wurtzite CdS in P63mc, +1% biaxial strain in the (0001) plane
functional: PBE+D3(BJ)
volume: 25.1 Å³ per atom
expt.: unstrained CdS (P63mc): volume = 25.12 Å³/atom (diffraction)

C15 TaV2
functional: DFT-r2SCAN
volume: 14.9 Å³ per atom
expt.: volume = 15.29 Å³/atom (diffraction)

antiperovskite Ca3NSb, +3.6% [001] uniaxial strain
functional: DFT-PBEsol
volume: 22.7 Å³ per atom
expt.: unstrained Ca3NSb (Pm-3m): volume = 22.87 Å³/atom (diffraction)

NbIr in P4/mmm
functional: DFT (LDA)
volume: 15.2 Å³ per atom
expt.: volume = 15.68 Å³/atom (diffraction)